Al4InP4As (R3m), under uniaxial strain of +2% in the [1-100] direction / PBEsol / static ε_r 11
Al2ZnMo (I-4m2) / PBEsol (remark: doubtful: the average over energy may be far from the value at the Fermi level itself, and can even change the other way) / near-Fermi-level density of states (DOS, window half-width ≈ 0.2 eV) 0.139 states/eV per atom
TiHf3O8 (C2/m), -2.4% (001) biaxial strain / RS-DDH / computed min. direct gap 4.683 eV
Cu3N (Pm-3m), +1.5% biaxial strain in the (001) plane / PBEsol+D3(BJ) (remark: without LO-TO splitting) / ω_max(Γ) 760 cm-1; vs lab value: Cu3N (cubic anti-ReO3, Pm-3m): highest zone-centre phonon 629.1 cm⁻¹ (film, FTIR reflectivity and transmissivity)
GaInCuAuSe4 (I-4) / PET-OMat-S (machine-learned potential) / enthalpy of formation -0.4 eV atom⁻¹
Al3Ga4NP6 (R3m) / PET-MAD-S 1.6 (machine-learned potential) / single-crystal elastic constant C44 45.32 GPa / Poisson's ratio (Voigt–Reuss–Hill average) 0.271 / empirically estimated Vickers hardness 7.236 GPa / polycrystalline P-wave velocity 6.586 km/s / isotropic aggregate V_S 3.690 km/s / Debye temperature derived from elastic moduli 459.4 K
Be2TeO (Cmmm) / TM / V/N 14 Å^3/atom
AlIn2Sc3N6 (P-3m1) / PBEsol (remark: without LO-TO splitting) / ω_max(Γ) 667 cm-1
BaB2GeO6 (R-3), under uniaxial strain of -0.75% in the [0001] direction / PBEsol / energy difference ΔE with respect to the unstrained lattice 0.160 meV atom⁻¹ / tension-positive uniaxial stress -0.583 GPa
TiSc2N (Immm) / PBEsol / computed bandgap 0.0 eV
PtCa2O4 (Cmmm) / r2SCAN (remark: doubtful) / harmonic mean of the directional hole effective masses 1.731 m0
RuSc2Mg (P4/mmm) / r2SCAN / enthalpy of formation -0.4 eV atom⁻¹
Co4Y3La (Imm2) / MACE-MPA-0 (machine-learned potential) / enthalpy of formation -0.1 eV atom⁻¹
NiCu5Pt2 (I4/mmm), +2% (100) biaxial strain / HSEsol (remark: doubtful: the average over energy may be far from the value at the Fermi level itself, and can even change the other way) / near-Fermi-level density of states (DOS, window half-width ≈ 0.2 eV) 0.350 states/eV per atom
MgHgS2 (P3m1) / PET-OMAD-S (machine-learned potential) / single-crystal elastic constant C44 12.63 GPa / Poisson's ratio (Voigt–Reuss–Hill average) 0.380 / polycrystalline P-wave velocity 3.905 km/s / isotropic aggregate V_S 1.716 km/s / Debye temperature derived from elastic moduli 200.3 K
Ga3AlP3Sb (P3m1) / HISS / computed min. direct gap 0.754 eV